## NiInLi2F8 in Cmmm, at 6 GPa
TASK results
maximum spin magnetic moment on a single atom: 2.213 μB

## MgC2 in P42/mnm, +1.5% biaxial strain in the (110) plane, other dimensions held
HSE06 results
remark: doubtful
hole effective mass (harmonic mean over directions): 1.335 m_0

## W in Pm-3n
GFN1-xTB (tight binding) results
cell volume per atom: 18 Å3/atom
measured: volume = 16.42 Å³/atom (diffraction)

## GaInZn4O7 in P63/mmc
PBEsol results
C33: 250.0 GPa
C44: 43.91 GPa
Poisson's ratio (Voigt–Reuss–Hill average): 0.356
polycrystalline P-wave velocity: 6.082 km s⁻¹
polycrystalline transverse sound velocity: 2.876 km s⁻¹
Θ_D (elastic): 423.0 K